First-principles data

## orthorhombic beryllium ferrite [Pnma], (310) surface plane
r2SCAN+U results
surface energy γ: 1.5 J m-2

## monoclinic Zn₃Al₂Se₆ [C2], bands: hse06, direction: fastest, kelvin: 300, field: 100, length: 50
ensemble Monte Carlo (on r2SCAN's valleys corrected by HSE06) results
electron v_d,max: 1.68 10⁷ cm/s
E-field to attain 90% of max. electron velocity: 33 kV/cm
electron peak-velocity field: 44 kV/cm
(v_peak − v_d(2E_peak))/v_peak for electrons: 30 %
electron drift velocity v_d at E = 100 kV/cm: 1.10 10⁷ cm/s
average electron energy at 100 kV/cm: 0.594 eV

## tetragonal Cu₄MnTe₄ [I-42m]
r2SCAN results
energy width ΔE of the transparent range above the lowest plasmon resonance: 0.00 eV
width of the photon-energy interval showing hyperbolic behaviour: 0.00 eV
C*_ab: 3
L* value: 58
colour coordinate a*: -2
CIELAB b*: -2

## hexagonal phosphorus [P6₃/mmc]
r2SCAN+D4 results
net spin moment: 0.0 μ_B/atom

## hexagonal Rb₂K₁₂Se₇ [P-6]
Boltzmann equation in r2SCAN results
average phonon broadening relative to mode frequency at 300 K from the BTE with the r2SCAN functional: 13.15 %

## tetragonal Ti₄NiBi₂ [I4/mcm]
r2SCAN+rVV10 results
calculated E_gap: 0.0 eV

## orthorhombic BaO₃ [Aea2]
r2SCAN+rVV10 results
crystallographic density D_x: 4.69 g/cm3
energy relative to competing phases: 111 meV/atom
cohesive energy E_c: 4.22 eV atom⁻¹

## tetragonal CrTi₄N₅ [I4/mmm], substrate: MgO(001)
r2SCAN results
in-plane strain for the best simple epitaxial match to (001)-oriented MgO: 0.40 %
strain ε of the best symmetry-retaining coincidence lattice with MgO(001): 0.40 %
ε_misfit for the best simple lattice match to MgO(001) without symmetry breaking: 0.40 %
minimum matching area on MgO(001) within 2% lattice mismatch: 9 Å²

## Mg2ZrO4 [C2/m]
r2SCANh results
calculated E_gap: 5.4 eV

## tetragonal Cu₂Al [I4/mmm]
r2SCAN results
calculated E_gap: 0.0 eV

## orthorhombic tetraindium triselenide [Pnnm]
r2SCAN+rVV10 results
κ_ph,a (300 K, r2SCAN BTE): 0.66 W/(m·K)
b-axis lattice thermal conductivity at 300 K from the Boltzmann transport equation with r2SCAN: 0.56 W/(m·K)
r2SCAN BTE lattice thermal conductivity along c at 300 K: 1.20 W/(m·K)
mean free path above which phonons carry half of the heat at 300 K (Boltzmann transport, r²SCAN): 27.3 nm
mean κ_lat at 300 K with no phonon–isotope scattering (r2SCAN phonon BTE): 0.81 W/(m·K)
four-phonon scattering fraction for heat-carrying modes at 300 K from the Boltzmann transport equation with r2SCAN: 16.0 %
experimental value: thermal conductivity = 0.84 W/(m K) (polycrystal, 323 K, less the electrons' part, laser flash)

## Pb(BF4)Cl [Pmn21], (010) surface
r2SCAN+rVV10 results
surface energy γ: 0.4 J m-2

## monoclinic Al₂Sn₂O₇ [C2/c]
r2SCAN+rVV10 results
B_0: 114 GPa

## monoclinic Nb₂S [C2/m]
r2SCAN results
crystallographic density D_x: 6.83 g/cm3
energy relative to competing phases: 16 meV/atom
cohesive energy E_c: 6.05 eV atom⁻¹
total density of states (TDOS) at E_F: 0.55 per eV per atom

## tetragonal Sb₂OSe₂ [P4/nmm], (001) surface plane
r2SCAN+rVV10 results
electron work function: 4.5 eV

## tetragonal SrTe₃O₈ [P4₂/m]
r2SCAN+rVV10 results
calculated direct band gap: 3.09 eV